Calculations on Ga<sub>2</sub>NP [P3m1, trigonal] (uniaxial [11-20] strain of +1.5%) with PET-OMat-S (machine-learned potential) yield a strain energy per atom of 1.647 meV atom⁻¹ and a σ<sub>uniaxial</sub> (tensile > 0) of 2.158 GPa.

Calculations on Pt2NiCu3 [Cm] with LDA (remark: doubtful: the average over energy may be far from the value at the Fermi level itself, and can even change the other way) yield a density of states within about 0.2 eV of the Fermi energy of 0.773 states/eV per atom.

Calculations on HfSn<sub>2</sub>GeO<sub>8</sub> [P2/m, monoclinic] with MACE-MPA-0+D3(BJ) (machine-learned potential) yield a Hill-averaged shear modulus G<sub>H</sub> of 96.71 GPa, a modulus of elasticity (Hill average) of 249.0 GPa, a Voigt-Reuss-Hill Poisson ratio ν<sub>VRH</sub> of 0.287, a polycrystalline longitudinal sound velocity of 6.671 km/s, a transverse sound velocity v<sub>t</sub> of the polycrystalline aggregate of 3.644 km/s and a Debye temperature (elastic) of 532.7 K.

Experimentally, CsCl (Pm-3m) has a highest zone-centre phonon of 101 cm⁻¹ (film, far-infrared transmission). Calculations on B1 CsCl with PBEsol (remark: without LO-TO splitting) yield a highest Γ-point phonon frequency of 98 cm⁻¹.

With PBEsol, we obtain for CdSb4 [P21/c] a density of 6.325 g cm⁻³, a mean nearest-neighbour distance of 2.846 Å, an a of 6.054 Å, a cell parameter along the b axis of 5.940 Å, a unit-cell edge length c of 8.769 Å and a lattice parameter β (conventional cell) of 93.40 °.

With optB88-vdW, we obtain for HfSnGeSiSe<sub>8</sub> [P2, monoclinic] (remark: doubtful: it includes the strain energy of another functional's geometry) a formation energy per atom of -0.40 eV per atom.

With LDA, we obtain for Sr<sub>2</sub>TiSnO<sub>6</sub> [P4/mmm, tetragonal] a V/N of 12.3 A^3/atom.

With LDA, we obtain for a freestanding sheet of MoReSe<sub>4</sub> (same cell size and shape as MoReS<sub>4</sub>) a density of states within about 0.2 eV of the Fermi energy of 0.389 states/eV per atom.

Calculations on Mg<sub>2</sub>Zn<sub>3</sub>CdO<sub>6</sub> [Cm, monoclinic] with HSE06@PBE yield a theoretical energy gap of 2.87 eV.

Calculations on ordered Hf<sub>0.75</sub>Zr<sub>0.25</sub>O<sub>2</sub> [Pmm2, orthorhombic] with LAK (remark: doubtful: it includes the strain energy of another functional's geometry) yield a formation energy per atom of -3.86 eV per atom.

With PET-OMAD-S (machine-learned potential), we obtain for Zn<sub>3</sub>S<sub>2</sub>Te [P3m1, trigonal] a Hill-averaged shear modulus G<sub>H</sub> of 29.55 GPa, a modulus of elasticity (Hill average) of 76.70 GPa, an elastic tensor component C<sub>11</sub> of 108.9 GPa, an elastic tensor component C<sub>12</sub> of 42.01 GPa, an elastic tensor component C<sub>13</sub> of 35.60 GPa and an elastic tensor component C<sub>33</sub> of 124.7 GPa.

Calculations on Mg<sub>3</sub>TlNiO<sub>6</sub> [R-3c, rhombohedral] with r²SCAN yield a max. atomic spin moment m<sub>s</sub> of 1.020 μ_B.

With PET-OMAD-S (machine-learned potential), we obtain for Ta<sub>4</sub>WC<sub>5</sub> [C2/m, monoclinic] a V/N of 10.8 A^3/atom.

Calculations on BeCd2HgTe4 [Pm] with PET-MAD-S 1.6 (machine-learned potential) yield a K<sub>0</sub> of 41 GPa.

Calculations on ordered In<sub>0.25</sub>Ga<sub>0.5</sub>Sc<sub>0.25</sub>N [P3m1, trigonal] with CHGNet 0.3.0 (machine-learned potential) yield a V/N of 13.5 A^3/atom.

Calculations on PdCoSn2 [Pnnm] with MACE-MPA-0 (machine-learned potential) yield a formation energy per atom of -0.22 eV per atom.